Calculated properties

1. orthorhombic Cu3AsS4: Boltzmann equation in the hybrid HSE06 κC/(κP + κC) at 300 K (phonon BTE, HSE06) 4.24 %, anisotropy factor κ_lat(max)/κ_lat(min) at T = 300 K from the BTE with the HSE06 hybrid functional 1.27, lattice thermal conductivity along the least conductive direction at 300 K (BTE, HSE06) 3.42 W/mK, mean relative phonon linewidth at 300 K (BTE, HSE06) 4.38 %, directionally averaged HSE06 κL at 300 K 3.78 W/mK [observed: thermal conductivity = 3.02 W/(m K) (enargite)]
2. rhombohedral TaMo2C2 (space group R-3m): DFT-r2SCAN E_f -0.29 eV/atom
3. orthorhombic NaInSn2 (space group P212121), temperature: 300, carriers: holes, doping: 19: DFT-r2SCAN polar optical phonon (POP) fraction of intrinsic hole scattering at 300 K 88 %, hole POP scattering rate at 300 K (undoped crystal) 16.8 per ps, hole deformation potential 1.5 eV, high-frequency dielectric constant used as input to AMSET 21.1
4. rhombohedral ScInTe3 (space group R3m): r²SCAN+rVV10, at 300 K with vibrations phonon-corrected volume V at 300 K from the r2SCAN meta-GGA 33.32 Å³/atom
5. cubic Pd7Te (space group Fm-3m): r²SCAN+rVV10 volume 15.5 Å³/atom
6. chalcopyrite cadmium silicon arsenide (space group I-42d): DFT-r2SCAN εs 13.9
7. orthorhombic Sr4Mn3O10 (1 1 1) (space group Cmce): r²SCAN+U γ_surf 1.07 J m⁻²
8. orthorhombic HfZnAl2 (space group Cmcm): DFT-r2SCAN net spin moment 0.00 μB/atom
9. monoclinic RbNb2PS10 (space group Pc): HSEsol volume 24.3 Å³/atom [observed: volume = 23.65 Å³/atom (293 K, diffraction)]
10. rhombohedral ZnInAsS (space group R3m): r²SCAN+rVV10 phononic thermal conductivity κph parallel to the crystallographic a axis at 300 K from the BTE at the r2SCAN level 8.49 W/mK, lattice thermal conductivity along the b axis at 300 K (BTE, r2SCAN) 8.49 W/mK, κph ∥ c (300 K, BTE, r2SCAN) 8.74 W/mK, r2SCAN BTE mean free path Λ50 at 50% thermal conductivity accumulation at 300 K 106.9 nm, isotope-pure κph at T = 300 K, averaged over directions (BTE, r2SCAN) 8.63 W/mK, r2SCAN BTE 4ph share of heat-carrying phonon scattering at T = 300 K 18.7 %
11. tetragonal Tl2ZnSnS4 (space group I-42m): HSE06 with spin-orbit coupling where it matters, at 300 K n-type DOS effective mass md* at the HSE06 level 0.39 m₀
12. Rb2SnO3 (space group Cmcm): HSEsol ε∞ 2.97, lowest optical phonon frequency at Γ -32 1/cm, frequency of the highest optical mode at the Γ point (LO–TO splitting included) 729 1/cm
13. monoclinic BaSr5O6 (space group C2/m): r²SCAN+rVV10 B0 93 GPa
14. orthorhombic Ra2La2O5 (space group Cmce): r²SCAN with the gap of HSE06, with independent particles maximum principal long-wavelength index of refraction 2.08, WDD single-effective-oscillator energy Eo 9.1 eV
15. monoclinic Y2MoO6: r²SCAN+U+rVV10 (remark: without LO-TO splitting) highest optical phonon frequency at Γ 875 1/cm
16. cubic PrTl3 (space group Pm-3m): Meep, on r²SCAN contrast of the reticle's dense line/space pattern 93.5 %, mask-induced best-focus difference between two pitches 16.8 nm
17. orthorhombic BaMnS2 (space group Pnma): DFT-r2SCAN volume 25.4 Å³/atom
18. tetragonal Cd5TeS4 (space group I-4), temperature: 600, bands: hse06, doping: 19: r²SCAN's bands fitted to HSE06's (with spin-orbit coupling) HSE06+SOC band gap of the bands used (negative for band overlap) 1.79 eV
19. orthorhombic LiSc3S4 (space group Cmmm): isotropic Eliashberg theory in r²SCAN isotropic Eliashberg Tc (r2SCAN, SOC-corrected where applicable) 0.5 K
20. orthorhombic Ca3Cu4Sn4 (space group Immm): DFT-r2SCAN crystallographic density Dx 5.99 g/cm^3, energy relative to competing phases 39 meV per atom, E_coh 3.56 eV/atom, density of states at the Fermi energy 0.46 per eV per atom
21. tetragonal Hf2GaSb3 (space group P-4m2): G0W0 from r²SCAN inelastic lifetime τ of 2 eV electrons in the G0W0 approximation 13.7 fs, inelastic mean free path (IMFP) of 2 eV electrons from G₀W₀ 6.2 nm, inelastic mean free path (IMFP) of 5 eV electrons from G₀W₀ 0.9 nm, inelastic lifetime τ of 2 eV holes in the G0W0 approximation 6.1 fs, G0W0 hole inelastic mean free path at 2 eV 2.9 nm
22. delafossite copper indium oxide (space group R-3m): r²SCAN+U net spin moment 0.00 μB/atom
23. tetragonal GaTi8N4 (space group I4/m): DFT-r2SCAN shear modulus μ 74 GPa, elastic modulus 196 GPa
24. monoclinic Sr2V3O8 (space group C2/m): r²SCAN+U (remark: the magnetic order is undecided) net spin moment 0.23 μB/atom